First-principles data

magnesium silicon nitride (space group No. 160), C_{N} (4-fold site), C doping level: 7.14% by HSEsol => computed largest Eg near the Fermi energy 1.108 eV, computed HOMO-LUMO gap 0.000 eV, total magnetization of the cell 1 Bohr magnetons, maximum local spin moment 0.371 Bohr magnetons; vs experiment: undoped MgSiN2 (wurtzite-type superstructure, orthorhombic, Pna21): band gap 5.6 eV (powder, X-ray absorption and emission spectroscopy)
BiSb3Te6 (space group No. 1) by PBE0 => computed largest Eg near the Fermi energy 1.193 eV, computed HOMO-LUMO gap 1.193 eV; vs experiment: BiSb3Te6 (alloy, R-3m): band gap 0.17 eV (FTIR absorption edge)
MgKP (space group No. 129), neutral P_{i}, 24 atoms/cell by hybrid DFT (HSE06) (remark: doubtful) => computed largest Eg near the Fermi energy 0.502 eV, total magnetization of the cell 0.500 Bohr magnetons, maximum local spin moment 0.068 Bohr magnetons
niobium oxydiiodide (space group No. 5) by HSE06@PBE => computed largest Eg near the Fermi energy 1.641 eV, computed HOMO-LUMO gap 1.641 eV; vs experiment: NbOI2 (C2): optical gap 1.74 eV (nanostructure, 100 nm, optical absorption)